Calculated properties

At the SevenNet-l3i5 (machine-learned potential) level, Ag2PbP2O7 (P-1) shows a mean atomic volume of 14.9 A^3/atom. In experiments on it, the volume is 14.17 Å³/atom (diffraction).
At the DFT-PBEsol level, Na3Hg (Fm-3m) (at a pressure of 6 GPa) shows a mean atomic volume of 21.4 A^3/atom.
According to MACE-MPA-0 (machine-learned potential), In4PAs2Sb (Pmm2) has a Hill-averaged shear modulus GH of 20.26 GPa, a Young's modulus E in the Hill approximation of 53.70 GPa, a νH of 0.325, a Vickers hardness (empirical model) of 3.059 GPa, a polycrystalline P-wave velocity of 3.880 km s⁻¹ and a polycrystalline shear wave velocity of 1.974 km s⁻¹.
According to DFT-PBEsol, Zr2TiS6 (P-3m1) has an average DOS within approximately ±0.2 eV of the Fermi level of 0.368 states/eV per atom.
At the HSE06@PBE level, SiGeN2O (P2_1) shows a calculated lowest direct band-gap energy E_dir of 5.413 eV.
At the r2SCAN+rVV10 level, t-Te (at a pressure of 4.5 GPa) shows a lowest Γ-point phonon frequency excluding acoustic modes (imaginary reported as negative) of 87.95 1/cm.
According to DFT-PBE, Ca2PbH6 (P-3m1) (remark: without LO-TO splitting) has a highest optical phonon frequency at Γ of 968 1/cm.
At the DFT-PBEsol level, Ge2STe (Cm) (-1% biaxial strain in the (100) plane) shows an a of 7.194 Å, a lattice parameter b of 3.941 Å, a cell length c of 6.732 Å, a density of 5.608 g cm⁻³, an average nearest-neighbour interatomic distance of 2.582 Å and a minimum first-shell distance around Ge of 2.493 Å.
According to DFT (r2SCAN), CuAl2CGe (P3m1) has an average DOS within approximately ±0.2 eV of the Fermi level of 0.236 states/eV per atom.
According to MACE-MPA-0 (machine-learned potential), Ca3O2Se (I4/mmm) has a lowest Γ-point phonon frequency excluding acoustic modes (imaginary reported as negative) of -104.3 1/cm.
At the DFT-PBE level, Ge2TeSe (R3m) (biaxially strained by -2% in the (0001) plane) shows an elastic strain energy of 6.183 meV per atom and a mean biaxial stress (tension positive) of -1.921 GPa.
According to PBE+U, Gd3AlS4Se2 (Cmc2_1) has a formation enthalpy of -2.04 eV atom⁻¹.
At the DFT-PBEsol level, CaLaAlO4 (I4mm) shows a C13 of 125.5 GPa, a C33 of 258.3 GPa, a C44 of 97.78 GPa, a νH of 0.269, a polycrystalline P-wave velocity of 7.349 km s⁻¹ and a polycrystalline shear wave velocity of 4.130 km s⁻¹.
At the MS2 level, PtNi3Al4 (P4/mmm) shows an average DOS within approximately ±0.2 eV of the Fermi level of 0.409 states/eV per atom.
At the DFT (LDA) level, SnGe3Se2Te2 (Pm) (-1% biaxial strain in the (001) plane) shows an elastic strain energy of 1.993 meV per atom and a mean biaxial stress (tension positive) of -1.304 GPa.
At the GFN1-xTB (tight binding) level, CuPt-ordered GaAlAs2 (remark: without LO-TO splitting) shows a highest optical phonon frequency at Γ of 323 1/cm.
According to WC, L10 NiCu has a ⟨vF⟩ of 2.554 10⁵ m/s.
According to DFT-PBEsol, Ba2CrNiO6 (P4/mmm) has a magnetization M of 0.16 Bohr magnetons per atom.
According to rVV10, SnF2Br2 (Cmmm) (remark: without LO-TO splitting) has a highest optical phonon frequency at Γ of 397 1/cm.
At the BLYP+U level, Pb2TiSnO6 (P4/mmm) shows a mean atomic volume of 13.8 A^3/atom.
According to SevenNet-0 (machine-learned potential), La2MoFeGe2 (P-4m2) (remark: doubtful: it relaxed to a cell whose proportions differ from the given one's by over 8%) has a formation enthalpy of -0.53 eV atom⁻¹.
At the DFT (LDA) level, PbHfO2S (P4/mmm) (at 6 GPa) shows a calculated energy gap of 1.27 eV.
At the PBE+D3(BJ) level, ScAgBr4 (P2/m) (-0.8% strain applied along the [001] axis) shows a hole conductivity effective mass (directional harmonic mean) of 1.008 m_0, an elastic strain energy of 0.178 meV per atom and a uniaxial stress (+ tensile, − compressive) of -0.212 GPa.
At the DFT-PBEsol level, FeCo2NiAl8 (P4/mmm) (at a pressure of 4 GPa) shows an average DOS within approximately ±0.4 eV of the Fermi level of 0.581 states/eV per atom.